crystal	space group	method	V/N [Å³ per atom]	measured
WGeC$_{2}$	No. 160	MACE-MPA-0 (machine-learned potential)	12	-
hcp Ti	-	MEAM (force field)	18	volume 17.66 Å³/atom (diffraction)